r2SCAN gives monoclinic TaLaPbSrO₆ (Cm, no. 8) (remark: without LO-TO splitting) a top optical phonon of 771 cm⁻¹. PBEsol+DMFT predicts that CoCuAu8 (Cmmm) (remark: not the ground state) has a largest lasting moment of a d shell in the paramagnet of 1.850 μB and a largest instantaneous moment of a d shell of 1.955 μB. AM05 predicts that tetragonal HfAg₂LiNaS₄ (P4̄2m, no. 111) has a mean electron mass of 0.47 electron masses. HSE06+BSE predicts that monoclinic Rb₄HClBr₂ (P2/m, no. 10) (-2% uniaxial strain along [001]) has a binding energy of the lowest direct exciton of 1.392 eV, an energy of the lowest bright exciton of 3.330 eV and a refractive index at 589 nm with excitons of 1.844. LC-ωPBE gives α-MoCl3 (C2/m) a largest spin moment on one atom of 2.152 μB. revTPSS predicts that L10 PtCo (+2% uniaxial strain along [001], other dimensions held) has a net moment of 1.15 μB per atom. In the lab, unstrained PtCo (P4/mmm) shows a net moment of 1.2 μB/atom. r²SCAN+D3(BJ) predicts that tetragonal AuBaSi₂Ge (I4mm, no. 107) has a density of states within about 0.2 eV of the Fermi level of 0.217 states/eV per atom. r2SCAN predicts that SrCaHgF6 (Imm2) has a mean distance from Sr to its 8 nearest neighbours of 2.474 Å. HSE06 predicts that TlGeSbI6 (P312) has a calculated band gap of 2.08 eV. r2SCAN gives monoclinic HgTi₂I₂Br₂ (C2/m, no. 12) (remark: without LO-TO splitting) a top optical phonon of 295 cm⁻¹. LDA predicts that orthorhombic Cu₃BaO₄ (Cmmm, no. 65) (+4.5% uniaxial strain along [001], other dimensions held) has a density of states within about 0.2 eV of the Fermi level of 0.401 states/eV per atom and a largest spin moment on one atom of 0.000 μB. MACE-MPA-0 (machine-learned potential) predicts that K2AcLaSe4 (P2/m) (remark: without LO-TO splitting) has a top optical phonon of 152 cm⁻¹.